{"compound": "InScZnO4", "space_group": "R3m", "method": "DFT (LDA)", "length of lattice vector a [angstrom]": 3.371, "unit cell dimension c [angstrom]": 26.10, "density [g/cm^3]": 5.608, "nearest-neighbor distance averaged over all atoms [angstrom]": 2.009, "distance from scandium to the closest atom in its first coordination shell [angstrom]": 1.946, "first-shell Sc bond distance (max.) [angstrom]": 2.114}
{"compound": "HfZr2CN2", "space_group": "C2", "system": "+3.6% uniaxial strain parallel to [010]", "method": "DFT (PBE)", "length of lattice vector a [angstrom]": 5.609, "b [angstrom]": 10.15, "unit cell dimension c [angstrom]": 5.608, "density [g/cm^3]": 8.851, "nearest-neighbor distance averaged over all atoms [angstrom]": 2.282, "distance from nitrogen to the closest atom in its first coordination shell [angstrom]": 2.265}
{"compound": "KNa4MnO4", "space_group": "Pmn21", "method": "PBE+U", "length of lattice vector a [angstrom]": 8.459, "b [angstrom]": 5.999, "unit cell dimension c [angstrom]": 5.996}
{"compound": "LiEuB3S6", "space_group": "Cc", "method": "PBE+U", "length of lattice vector a [angstrom]": 15.02, "b [angstrom]": 8.743, "unit cell dimension c [angstrom]": 8.078, "conventional-cell β [degrees]": 116.7}
{"compound": "cubic SrRuO3", "system": "under 5 GPa", "method": "DFT (PBEsol)", "length of lattice vector a [angstrom]": 3.876, "density [g/cm^3]": 6.748, "nearest-neighbor distance averaged over all atoms [angstrom]": 2.099, "distance from oxygen to the closest atom in its first coordination shell [angstrom]": 1.938, "first-shell O bond distance (max.) [angstrom]": 1.938, "ΔV/V [%]": -2.646, "measured": "SrRuO3 (orthorhombic perovskite, Pnma) at ambient pressure: density = 6518 kg/m³"}
{"compound": "ordered GeS0.5Se0.5", "space_group": "Pmn21", "system": "biaxial ε∥ = +2.4%, (010) plane", "method": "rev-vdW-DF2", "length of lattice vector a [angstrom]": 3.877, "b [angstrom]": 10.65, "unit cell dimension c [angstrom]": 4.458, "density [g/cm^3]": 4.623, "nearest-neighbor distance averaged over all atoms [angstrom]": 2.518, "distance from selenium to the closest atom in its first coordination shell [angstrom]": 2.593}
{"compound": "Ti3Al5", "space_group": "Pmmm", "system": "-1.5% biaxial strain in the (001) plane", "method": "DFT (r2SCAN)", "length of lattice vector a [angstrom]": 3.843, "b [angstrom]": 3.960, "unit cell dimension c [angstrom]": 8.152, "density [g/cm^3]": 3.729, "nearest-neighbor distance averaged over all atoms [angstrom]": 2.740, "distance from titanium to the closest atom in its first coordination shell [angstrom]": 2.711}
{"compound": "NiAg", "space_group": "R-3m", "system": "biaxial ε∥ = +3%, (11-20) plane", "method": "DFT (PBE)", "length of lattice vector a [angstrom]": 2.789, "unit cell dimension c [angstrom]": 13.61, "density [g/cm^3]": 9.293, "nearest-neighbor distance averaged over all atoms [angstrom]": 2.683, "distance from silver to the closest atom in its first coordination shell [angstrom]": 2.683, "first-shell Ag bond distance (max.) [angstrom]": 2.794}
{"compound": "MgMnTe2", "space_group": "Cm", "system": "+2.25% uniaxial strain parallel to [001]", "method": "DFT (PBEsol)", "length of lattice vector a [angstrom]": 7.607, "b [angstrom]": 4.460, "unit cell dimension c [angstrom]": 7.451, "density [g/cm^3]": 4.394, "nearest-neighbor distance averaged over all atoms [angstrom]": 2.705, "distance from tellurium to the closest atom in its first coordination shell [angstrom]": 2.680}
{"compound": "ordered Zr0.5Hf0.5N", "space_group": "Pmmn", "system": "-0.75% uniaxial strain parallel to [010]", "method": "DFT (PBE)", "length of lattice vector a [angstrom]": 3.175, "b [angstrom]": 5.427, "unit cell dimension c [angstrom]": 5.504, "density [g/cm^3]": 10.43, "nearest-neighbor distance averaged over all atoms [angstrom]": 2.266, "distance from zirconium to the closest atom in its first coordination shell [angstrom]": 2.300}
{"compound": "Cd2MnO4", "space_group": "Fmmm", "system": "under 5 GPa", "method": "DFT (PBEsol)", "length of lattice vector a [angstrom]": 5.108, "b [angstrom]": 5.109, "unit cell dimension c [angstrom]": 11.73, "density [g/cm^3]": 7.460, "nearest-neighbor distance averaged over all atoms [angstrom]": 1.945, "distance from oxygen to the closest atom in its first coordination shell [angstrom]": 1.806}
{"compound": "w-BN", "space_group": "P63mc", "method": "DFT (PBE)", "length of lattice vector a [angstrom]": 2.554, "unit cell dimension c [angstrom]": 4.224, "density [g/cm^3]": 3.455, "nearest-neighbor distance averaged over all atoms [angstrom]": 1.567, "measured": "a = 2.55, c = 4.215 Å (wurtzite (B4), X-ray powder diffraction), density = 3.49 g/cm³ (w-BN, wurtzite-like)"}
{"compound": "ordered W0.5Mo0.5N", "space_group": "P3m1", "method": "DFT (PBE)", "length of lattice vector a [angstrom]": 2.858, "unit cell dimension c [angstrom]": 11.51, "density [g/cm^3]": 12.55, "nearest-neighbor distance averaged over all atoms [angstrom]": 2.163, "distance from nitrogen to the closest atom in its first coordination shell [angstrom]": 2.137, "first-shell N bond distance (max.) [angstrom]": 2.255}
{"compound": "ordered In0.25Ga0.25Al0.5Sb", "space_group": "Cm", "method": "DFT (PBEsol)", "length of lattice vector a [angstrom]": 14.58, "b [angstrom]": 4.406, "unit cell dimension c [angstrom]": 7.634, "density [g/cm^3]": 4.990, "nearest-neighbor distance averaged over all atoms [angstrom]": 2.667, "conventional-cell β [degrees]": 100.0}
{"compound": "Pb2ScNbO6", "space_group": "Amm2", "method": "DFT (PBEsol)", "length of lattice vector a [angstrom]": 8.033, "b [angstrom]": 5.794, "unit cell dimension c [angstrom]": 5.894, "density [g/cm^3]": 7.848, "nearest-neighbor distance averaged over all atoms [angstrom]": 2.031, "distance from niobium to the closest atom in its first coordination shell [angstrom]": 1.864}
{"compound": "AgCdVO4", "space_group": "Pnma", "system": "-2.4% uniaxial strain parallel to [001]", "method": "DFT (PBE)", "length of lattice vector a [angstrom]": 10.12, "b [angstrom]": 7.118, "unit cell dimension c [angstrom]": 5.391, "density [g/cm^3]": 5.736, "nearest-neighbor distance averaged over all atoms [angstrom]": 1.895, "distance from oxygen to the closest atom in its first coordination shell [angstrom]": 1.707, "measured": "AgCdVO4 (Pnma): a = 9.786, b = 6.994, c = 5.439 Å (diffraction, on the paper's own axes)"}